Computed values

EAM (force field) run on B2 MgAg in Pm-3m, +3% biaxial strain in the (001) plane finished: cell volume per atom = 20 Å³/atom; vs experiment: unstrained MgAg (Pm-3m): volume = 16.85 Å³/atom (diffraction)